Computed values

- rock-salt scandium monoantimonide: r2SCAN meta-GGA E_f -1.12 eV/atom; vs measured: formation enthalpy = -224 kJ/mol (298 K, direct synthesis calorimetry)
- SeO2 (selenious anhydride) (P4_12_12, #92): r2SCAN+rVV10 E_f -0.70 eV/atom; vs measured: SeO2 (tetragonal, P42/mbc): formation enthalpy = -0.7777 eV/atom (298 K)
- Cs2GeSbS4I (P2_1, #4): r2SCAN+rVV10 E_f -0.96 eV/atom
- indium selenide (In4Se5) (P-3m1, #164): r2SCAN meta-GGA E_f -0.63 eV/atom
- lutetium magnesium sulfide (LuMg2S3) (P-3m1, #164): r2SCAN meta-GGA E_f -1.74 eV/atom
- Hg3GeTe5 (C222_1, #20): r2SCAN+rVV10 E_f -0.11 eV/atom
- titanium technetium telluride (TiTc2Te) (Fm-3m, #225): r2SCAN meta-GGA E_f -0.26 eV/atom
- barium lanthanum zinc sulfide (BaLa2ZnS5) (I4/mcm, #140): GGA-PBEsol E_f -1.93 eV/atom
- BaO (P63/mmc): r2SCAN meta-GGA E_f -2.72 eV/atom; vs measured: BaO (Fm-3m): formation enthalpy = -554 kJ/mol (298 K)
- barium cerium phosphide (BaCeP2) (R-3m, #166): r2SCAN meta-GGA E_f -1.46 eV/atom
- Ag2HgAsP (Cmc21): r2SCAN meta-GGA E_f 0.04 eV/atom
- Na3IrB (P4/nmm): r2SCAN meta-GGA E_f -0.16 eV/atom